Simulation summary

Calculations on CaNiSi₂O₆ clinopyroxene with r²SCAN yield a maximum local magnetic moment of 1.69 Bohr magnetons, a magnetization of 0.00 T and an energy gain of the FM state over the most stable alternative spin configuration of -3 meV per magnetic atom.
With HSE06, we obtain for orthorhombic MnTiN₂ in No. 33 a maximum local magnetic moment of 3.96 Bohr magnetons, a magnetization of 0.00 T and an energy gain of the FM state over the most stable alternative spin configuration of -130 meV per magnetic atom.
With r2SCAN+U, we obtain for orthorhombic LiGeVO₄ in No. 74 a maximum local magnetic moment of 1.48 Bohr magnetons, a magnetization of 0.00 T and an energy gain of the FM state over the most stable alternative spin configuration of -81 meV per magnetic atom.
With r²SCAN, we obtain for monoclinic La₂₃RuO₂₄(O₂)₁₂ in No. 6 (remark: the magnetic order is undecided) a maximum local magnetic moment of 1.69 Bohr magnetons, a magnetization of 0.03 T and an energy gain of the FM state over the most stable alternative spin configuration of 0.0 meV per magnetic atom.
Calculations on tetragonal NiAs₂O₄ in No. 135 with r2SCAN+U+rVV10 yield a maximum local magnetic moment of 1.69 Bohr magnetons, a magnetization of 0.00 T and an energy gain of the FM state over the most stable alternative spin configuration of -8 meV per magnetic atom.
Calculations on orthorhombic Fe₃Al₂ in No. 47 with r²SCAN yield a maximum local magnetic moment of 2.81 Bohr magnetons, a magnetization of 1.25 T, an absolute DOS spin polarization at EF of 36 % and an energy gain of the FM state over the most stable alternative spin configuration of 14 meV per magnetic atom.
Calculations on monoclinic Mn₂Fe₅OF₂ in No. 10 with r²SCAN (remark: the magnetic order is undecided) yield a maximum local magnetic moment of 4.15 Bohr magnetons, a magnetization of 1.26 T, an absolute DOS spin polarization at EF of 45 % and an energy gain of the FM state over the most stable alternative spin configuration of -8 meV per magnetic atom.
With r²SCAN, we obtain for monoclinic CoNi₂Pt₇ in No. 10 (remark: the magnetic order is undecided) a maximum local magnetic moment of 2.23 Bohr magnetons, a magnetization of 0.49 T, an absolute DOS spin polarization at EF of 40 % and an energy gain of the FM state over the most stable alternative spin configuration of 1 meV per magnetic atom.
Calculations on CuAl2-type FeSn₂ with r²SCAN yield a maximum local magnetic moment of 2.51 Bohr magnetons, a magnetization of 0.00 T, an absolute DOS spin polarization at EF of 0.00 % and an energy gain of the FM state over the most stable alternative spin configuration of -63 meV per magnetic atom. Experimentally, it has an ordered moment of 1.7 μB (for Fe, 5 K, magnetic structure in MAGNDATA).
With r²SCAN, we obtain for tetragonal Os₃IrAl₅Si in No. 99 (remark: the magnetic order is undecided) a maximum local magnetic moment of 0.12 Bohr magnetons, a magnetization of 0.01 T, an absolute DOS spin polarization at EF of 28 % and an energy gain of the FM state over the most stable alternative spin configuration of 1.8 meV per magnetic atom.
With r2SCAN+U, we obtain for monoclinic SrCaCeIrO₆ in No. 4 a maximum local magnetic moment of 0.48 Bohr magnetons, a magnetization of 0.09 T and an energy gain of the FM state over the most stable alternative spin configuration of 5 meV per magnetic atom.
Calculations on CrNbO4 in Pbcn with r2SCANh yield a maximum local magnetic moment of 2.38 Bohr magnetons, a magnetization of 0.00 T and an energy gain of the FM state over the most stable alternative spin configuration of -34 meV per magnetic atom.
With r²SCAN, we obtain for rhombohedral Gd₁₀Lu₃Sc₃O₂₄ in No. 148 (remark: the magnetic order is undecided) a maximum local magnetic moment of 6.85 Bohr magnetons, a magnetization of 0.00 T and an energy gain of the FM state over the most stable alternative spin configuration of -3 meV per magnetic atom.
With r²SCAN, we obtain for orthorhombic Ba₂₄Zr₃RuO₃₁S in No. 25 (remark: the magnetic order is undecided) a maximum local magnetic moment of 1.17 Bohr magnetons, a magnetization of 0.02 T and an energy gain of the FM state over the most stable alternative spin configuration of 0.0 meV per magnetic atom.
Calculations on monoclinic Bi₇RuO₈(NO₃)₈ in No. 3 with r2SCAN+rVV10 yield a maximum local magnetic moment of 1.75 Bohr magnetons, a magnetization of 0.00 T and an energy gain of the FM state over the most stable alternative spin configuration of -2 meV per magnetic atom.
With HSE06, we obtain for Ca2BiMnO6 in Cmc21 (remark: the magnetic order is undecided) a maximum local magnetic moment of 1.55 Bohr magnetons, a magnetization of 0.16 T and an energy gain of the FM state over the most stable alternative spin configuration of 0.0 meV per magnetic atom.
With r2SCAN+rVV10, we obtain for half-Heusler UPtSn a maximum local magnetic moment of 1.99 Bohr magnetons, a magnetization of 0.00 T and an energy gain of the FM state over the most stable alternative spin configuration of -40 meV per magnetic atom.
With r²SCAN, we obtain for monoclinic CoZrO₄ in No. 13 a maximum local magnetic moment of 0.76 Bohr magnetons, a magnetization of 0.00 T and an energy gain of the FM state over the most stable alternative spin configuration of -9 meV per magnetic atom.
Calculations on triclinic Ag₇MnTiV₇O₈F₃₂ in No. 1 with HSEsol (remark: the magnetic order is undecided) yield a maximum local magnetic moment of 4.24 Bohr magnetons and a magnetization of 0.08 T.
With r²SCAN, we obtain for monoclinic Sr₆CuNi₄O₁₅ in No. 5 a maximum local magnetic moment of 0.61 Bohr magnetons, a magnetization of 0.00 T and an energy gain of the FM state over the most stable alternative spin configuration of -3 meV per magnetic atom.
Calculations on monoclinic Ba₂IrO₄ in No. 15 with r²SCAN (remark: the magnetic order is undecided) yield a maximum local magnetic moment of 0.17 Bohr magnetons, a magnetization of 0.03 T, an absolute DOS spin polarization at EF of 91 % and an energy gain of the FM state over the most stable alternative spin configuration of 4 meV per magnetic atom. Experimentally, Ba2IrO4 (I4/mmm) has an ordered moment of 0.34 μB (for Ir, muon spin rotation).
With r²SCAN, we obtain for orthorhombic MnCo₅GeSi in No. 59 a maximum local magnetic moment of 3.24 Bohr magnetons, a magnetization of 1.32 T, an absolute DOS spin polarization at EF of 36 % and an energy gain of the FM state over the most stable alternative spin configuration of 53 meV per magnetic atom.
With r2SCAN+U, we obtain for triclinic YMo₁₉O₅₉ in No. 1 (remark: the magnetic order is undecided) a maximum local magnetic moment of 0.71 Bohr magnetons, a magnetization of 0.01 T and an energy gain of the FM state over the most stable alternative spin configuration of 0.0 meV per magnetic atom.
Calculations on Ta3WS8 in Pma2 with r2SCAN+rVV10 (remark: the magnetic order is undecided) yield a maximum local magnetic moment of 0.30 Bohr magnetons, a magnetization of 0.00 T, an absolute DOS spin polarization at EF of 0.00 % and an energy gain of the FM state over the most stable alternative spin configuration of 0.0 meV per magnetic atom.
With r²SCAN, we obtain for rhombohedral Ti₃Au₂N₂ in No. 166 a maximum local magnetic moment of 0.36 Bohr magnetons, a magnetization of 0.16 T, an absolute DOS spin polarization at EF of 16 % and an energy gain of the FM state over the most stable alternative spin configuration of 5.9 meV per magnetic atom.
With r²SCAN, we obtain for tetragonal Co₉Ga₈Sb₂ in No. 123 (remark: the magnetic order is undecided) a maximum local magnetic moment of 0.97 Bohr magnetons, a magnetization of 0.05 T, an absolute DOS spin polarization at EF of 13 % and an energy gain of the FM state over the most stable alternative spin configuration of -35 meV per magnetic atom.
With r²SCAN, we obtain for cubic Fe₃CoRh₄ in No. 229 a maximum local magnetic moment of 3.43 Bohr magnetons, a magnetization of 1.79 T, an absolute DOS spin polarization at EF of 73 % and an energy gain of the FM state over the most stable alternative spin configuration of 126 meV per magnetic atom.
Calculations on orthorhombic SrRuO₃ in No. 20 with r²SCAN yield a maximum local magnetic moment of 0.87 Bohr magnetons, a magnetization of 0.00 T, an absolute DOS spin polarization at EF of 0.00 % and an energy gain of the FM state over the most stable alternative spin configuration of -37 meV per magnetic atom. Measurements on SrRuO3 (orthorhombic perovskite, Pnma) find a saturation magnetisation of 0.201 T (low-temperature value). Measurements on SrRuO3 (perovskite, Pnma) find an ordered moment of 1.4 μB (for Ru, neutron diffraction).
Calculations on monoclinic Na₆SiO₄(O₂)₂ in No. 11 with r²SCAN (remark: the magnetic order is undecided) yield a maximum local magnetic moment of 0.31 Bohr magnetons, a magnetization of 0.11 T and an energy gain of the FM state over the most stable alternative spin configuration of 0.0 meV per magnetic atom.
Calculations on Ba8Pd11 in R-3m with r²SCAN (remark: the magnetic order is undecided) yield a maximum local magnetic moment of 0.12 Bohr magnetons, a magnetization of 0.03 T and an absolute DOS spin polarization at EF of 28 %.
Calculations on orthorhombic MnSnO₄ in No. 65 with r2SCAN+U yield a maximum local magnetic moment of 2.65 Bohr magnetons, a magnetization of 0.00 T and an energy gain of the FM state over the most stable alternative spin configuration of -4 meV per magnetic atom.
Calculations on tetragonal VWSn in No. 129 with r²SCAN yield a maximum local magnetic moment of 1.39 Bohr magnetons, a magnetization of 0.30 T, an absolute DOS spin polarization at EF of 1 % and an energy gain of the FM state over the most stable alternative spin configuration of 6 meV per magnetic atom.